Simulation summary

CaMn2P2 (I4/mmm, no. 139) by GGA-PBEsol -> density of states within about 0.2 eV of the Fermi level 0.718 states/eV per atom, spin polarisation near the Fermi level -39.18 %, largest spin moment on one atom 1.063 μB, magnetocrystalline anisotropy (positive for an easy axis) 0.050 meV/atom, magnetocrystalline anisotropy per volume (positive for an easy axis) 0.555 MJ/m³, orbital moment of the most magnetic element 0.011 μB [experiment: CaMn2P2 (P-3m1): ordered moment = 4.2 μB (for Mn, give or take 0.5, at a low temperature, by neutron diffraction, on a single crystal)]
Ba2PdLi3Ga4 (P-4m2, no. 115) by MS1 -> density of states within about 0.2 eV of the Fermi level 0.631 states/eV per atom
Mo3Pt5 (Pmm2, no. 25) by GGA-PBEsol -> density of states within about 0.2 eV of the Fermi level 0.887 states/eV per atom
Ni4AgCu (Amm2, no. 38) by SOGGA -> density of states within about 0.2 eV of the Fermi level 1.579 states/eV per atom, spin polarisation near the Fermi level -73.93 %, largest spin moment on one atom 0.515 μB
CoNi3Cu4 (P4mm, no. 99) by revTPSS -> density of states within about 0.2 eV of the Fermi level 0.717 states/eV per atom, spin polarisation near the Fermi level -51.72 %, largest spin moment on one atom 1.744 μB
VCu7Ge2 (I4/mmm), on the lattice of VPt7Ge2 by GGA-PBEsol -> density of states within about 0.2 eV of the Fermi level 0.622 states/eV per atom, spin polarisation near the Fermi level 25.46 %, largest spin moment on one atom 2.149 μB
Hf2PbC (P63/mmc) by LDA -> density of states within about 0.2 eV of the Fermi level 0.385 states/eV per atom
KCuH3 (P63/mmc, no. 194) by rVV10 -> density of states within about 0.2 eV of the Fermi level 0.217 states/eV per atom
LaTeSe2O (P4/nmm), +2.25% biaxial strain in the (001) plane by GGA-PBEsol -> density of states within about 0.2 eV of the Fermi level 0.186 states/eV per atom, mean in-plane stress, positive in tension 3.688 GPa
MnRh2In (P4/mmm, no. 123), -1% equibiaxial strain in (001) by GGA-PBEsol -> density of states within about 0.2 eV of the Fermi level 0.591 states/eV per atom, mean Fermi velocity 2.588 10⁵ m/s, spin polarisation near the Fermi level 71.76 %, largest spin moment on one atom 3.526 μB, energy relative to the unstrained cell 2.167 meV/atom, mean in-plane stress, positive in tension -2.388 GPa
Ni2Cu (Immm, no. 71) by r2SCAN-L -> density of states within about 0.2 eV of the Fermi level 1.365 states/eV per atom, mean Fermi velocity 2.255 10⁵ m/s, spin polarisation near the Fermi level -73.63 %, largest spin moment on one atom 0.524 μB
Zr6ZnBi2 (P-62m, no. 189) by mBEEF -> density of states within about 0.2 eV of the Fermi level 0.544 states/eV per atom
HgInSb (C2/m, no. 12), constrained to the HgBiSb lattice by HSE -> density of states within about 0.2 eV of the Fermi level 0.431 states/eV per atom
Sr2HfNiO6 (P4/mmm), -1.5% biaxial strain in the (110) plane by r²SCAN (remark: doubtful: the average over energy may be far from the value at the Fermi level itself, and can even change the other way) -> density of states within about 0.2 eV of the Fermi level 0.400 states/eV per atom
Pd4NiCuSn2 (Pmmm) by GGA-PBEsol -> density of states within about 0.2 eV of the Fermi level 0.389 states/eV per atom
GeTeS4 (P2/m, no. 10) by rev-vdW-DF2 -> density of states within about 0.2 eV of the Fermi level 0.125 states/eV per atom, shear modulus (Hill average) 17.96 GPa, Young's modulus (Hill average) 45.66 GPa, Poisson's ratio (Hill average) 0.271